Calculated properties

Compound & Space group & System & Method & Remark & Result & experiment \\
\hline
La$_2$Mg$_5$Ca & I4/mmm, no. 139 & (100) surface, 12.4 Å slab & HSE12 & - & DOS near E$_F$ (about ±0.2 eV) 0.607 states/eV per atom & - \\
Ni$_2$Nb$_3$ & I4/mmm, no. 139 & (110) surface, 4.5 Å slab & HSE06 hybrid DFT & - & computed energy band gap 0.00 eV & - \\
Sn$_3$GeO$_5$ & P2$_1$, no. 4 & neutral vacant O site (site 4 of 5), 36-atom simulation cell & HSE06 hybrid DFT & - & computed widest DOS gap near the Fermi level E$_F$ 2.220 eV; computed energy gap between occupied and unoccupied states 2.220 eV & - \\
Ag$_2$Pt & P2/m, no. 10 & (100) surface, 20.8 Å slab & r2SCAN meta-GGA & - & DOS near E$_F$ (about ±0.2 eV) 0.389 states/eV per atom & - \\
IrSbP & P21/c & (010) surface, 12.3 Å film & TPSS & doubtful: it includes the strain energy of another functional's geometry & surface energy 1.33 J/m² & - \\
MoMn2Ga & P4/mmm & W substituting for Mo, 12.5% W & DFT (PBEsol) & - & DOS near E$_F$ (about ±0.4 eV) 0.992 states/eV per atom; spin polarization near the Fermi level -28.48 %; highest spin moment of any atom 0.650 Bohr magnetons & - \\
Cr$_2$FeSe$_4$ & C2/m, no. 12 & (110) surface, 13.6 Å slab & DFT (PBEsol) & - & spin polarization near the Fermi level 18.45 %; highest spin moment of any atom 2.794 Bohr magnetons & - \\
antimony telluride & C2/m, no. 12 & - & rev-vdW-DF2 & - & cell volume per atom 32.7 Å³ per atom & Sb2Te3 (R-3m): volume 31.24 Å³/atom (diffraction) \\
D023 Ag$_3$Mg & - & (100) surface, 6.1 Å slab & EAM (force field) & - & surface energy 0.80 J/m² & - \\
Nb2Co7 & C2/m & (001) surface, 17.5 Å film & HSE06 hybrid DFT & doubtful: it includes the strain energy of another functional's geometry & surface energy 2.23 J/m² & - \\
CuV$_4$Te$_8$ & F$\bar{4}$3m, no. 216 & - & r2SCAN meta-GGA & - & computed energy band gap 0.00 eV & - \\
SnGaZr$_4$C$_2$ & P$\bar{6}$m2, no. 187 & (11$\bar{2}$0) surface, 6.6 Å slab & DFT (PBEsol) & - & surface energy 2.13 J/m² & - \\
Ir$_2$ZrHfSb$_2$ & P$\bar{4}$2m, no. 111 & - & DFT (PBEsol) & - & cell volume per atom 21.2 Å³ per atom & - \\
BiIO4 & Pca21 & P substituting for O (site 2 of 4), 1 in 16 & HSE06+D3(BJ) & doubtful & computed widest DOS gap near the Fermi level E$_F$ 0.981 eV & undoped BiIO4 (Pca21): optical gap 3.17 eV (powder, indirect, hydrothermal 72 h, 52 nm crystallites, diffuse reflectance Tauc plot) \\
GaHf$_4$N$_2$ & P2$_1$/m, no. 11 & neutral antisite N on the Ga sublattice, supercell size: 28 atoms, reference: pure elements & HSE06 hybrid DFT & doubtful: it includes the strain energy of another functional's geometry & ΔE$_f$ -1.02 eV & - \\
Fe$_2$K$_2$Rb$_4$O$_5$ & Cm, no. 8 & - & r2SCAN+rVV10 & - & computed widest DOS gap near the Fermi level E$_F$ 1.915 eV; computed energy gap between occupied and unoccupied states 1.915 eV & - \\
Ga3Al2P4Sb & R3m & (11-20) surface, 3.9 Å film & HISS & - & ionization potential 6.25 eV & - \\
Co$_8$NbMg$_3$ & P3m1, no. 156 & neutral vacant Mg site (next to 12 Co, 1 Mg and 3 Nb), supercell size: 36 atoms, reference: pure elements & DFT (PBEsol) & - & ΔE$_f$ 2.51 eV & - \\
ZnRh$_9$Ti$_2$ & P4/mmm, no. 123 & neutral vacant Ti site, 48-atom simulation cell & HISS & - & DOS near E$_F$ (about ±0.4 eV) 0.560 states/eV per atom & - \\
SnMgBaAs$_2$ & Cmc2$_1$, no. 36 & - & DFT (PBEsol) & - & a 4.530 Å; cell parameter along the b axis 16.92 Å; unit cell dimension c 7.152 Å; mass density 5.212 g/cc; average nearest-neighbor distance 2.824 Å; shortest interatomic distance 2.661 Å & - \\
ZrTaNi$_{2}$Ge$_{4}$ & P4mm & - & optB88-vdW & - & computed energy band gap 0.00 eV & - \\
AlAg$_2$BaSe$_4$ & I222, no. 23 & - & HSE06 hybrid DFT & - & DOS near E$_F$ (about ±0.2 eV) 0.299 states/eV per atom & - \\
Sr2Sc4SO7 & C2/m & - & r2SCAN meta-GGA & - & cell volume per atom 13.7 Å³ per atom & - \\
AlIn$_3$As$_4$ & I$\bar{4}$2m, no. 121 & neutral antisite As on the Al sublattice, supercell size: 40 atoms, reference: pure elements & DFT-LDA & doubtful & ΔE$_f$ 2.21 eV & - \\
Sb$_8$SeS$_5$Te$_6$ & Cm, no. 8 & - & PET-OMat-S (machine-learned potential) & doubtful: it includes the strain energy of another functional's geometry & formation energy from the elements -0.12 eV per atom & - \\
VSe$_5$ & - & Mo dopant on a vanadium site in a sheet, 1 in every 6 substituted & DFT (PBEsol) & - & spin polarization near the Fermi level 34.88 %; net spin magnetic moment per cell 3.759 Bohr magnetons; highest spin moment of any atom 0.979 Bohr magnetons & - \\
huntite-type Al$_3$EuB$_4$O$_{12}$ & - & F dopant on an O site (site 2 of 3), 1 in every 24 substituted & DFT (PBEsol) & - & substitution energy -0.72 eV & - \\
V$_3$SrO$_8$ & C2/m, no. 12 & (100) surface, 8.6 Å slab & r2SCAN+rVV10 & - & highest spin moment of any atom 0.597 Bohr magnetons & - \\
gupeiite (triiron silicide) & - & - & DFT (PBEsol) & - & DOS near E$_F$ (about ±0.4 eV) 0.922 states/eV per atom; spin polarization near the Fermi level 19.31 %; highest spin moment of any atom 2.484 Bohr magnetons & ordered moment 1.35 μB (DO3 ordered, for Fe, polarized neutron diffraction) \\
GaZn$_3$Ca$_2$Ge$_4$ & C222, no. 21 & Hg dopant on a Zn site (4-fold site), 1 in every 9 substituted & HSE06 hybrid DFT & - & DOS near E$_F$ (about ±0.4 eV) 0.180 states/eV per atom & - \\
Cu$_5$Pd$_5$Y$_2$ & Pmmm, no. 47 & Ni dopant on a Pd site (next to 4 Cu, 5 Pd and 3 Y), 1 in every 10 substituted & DFT (PBEsol) & - & DOS near E$_F$ (about ±0.4 eV) 0.362 states/eV per atom & - \\
In$_9$Zr$_2$ & P$\bar{3}$, no. 147 & neutral vacant In site (10-fold site), 33-atom simulation cell & DFT-LDA & - & DOS near E$_F$ (about ±0.4 eV) 0.433 states/eV per atom & - \\